Simulation summary

PBEsol gives dhcp La a bulk modulus of 27 GPa. When it is measured, the bulk modulus is 24.3 GPa (298 K, isothermal).

PET-OMAD-S (machine-learned potential) predicts that C2HfZr (P4/mmm) has a bulk modulus of 224 GPa.

optB88-vdW predicts that Cs2PtI6 (Fm-3m) has a bulk modulus of 14 GPa.

PBEsol predicts that La3PbTe4 (Pm-3m) has a bulk modulus of 56 GPa.

PBEsol gives face-centered cubic Ti a bulk modulus of 114 GPa. Measurements on Ti (P63/mmc) find a bulk modulus of 105.1 GPa (isothermal).

PET-OMAD-S (machine-learned potential) predicts that AlAsB2P2 (I-4m2) has a bulk modulus of 121 GPa.

PBEsol gives 2H-Ag a bulk modulus of 117 GPa. Experimentally, Ag (fcc, Fm-3m) has a bulk modulus of 104 GPa (293 K, adiabatic).

PBEsol predicts that calcite-type CMgO3 has a bulk modulus of 114 GPa. Experimentally, it has a bulk modulus of 103 GPa (calcite structure, powder, 300 K, high-pressure synchrotron XRD).

PBEsol gives Al2GaN4Sc (R-3m) a bulk modulus of 238 GPa.

PET-OMAD-S (machine-learned potential) gives Nowotny–Juza LiPZn (under 6 GPa) a bulk modulus of 91 GPa.

PET-OMat-S (machine-learned potential) gives calcite-type BLuO3 a bulk modulus of 149 GPa.

PBEsol gives C2MoW (P-3m1) a bulk modulus of 382 GPa. Measurements on Mo0.5W0.5C (alloy, P-6m2) find a bulk modulus of 399.9 GPa (in situ high-pressure XRD).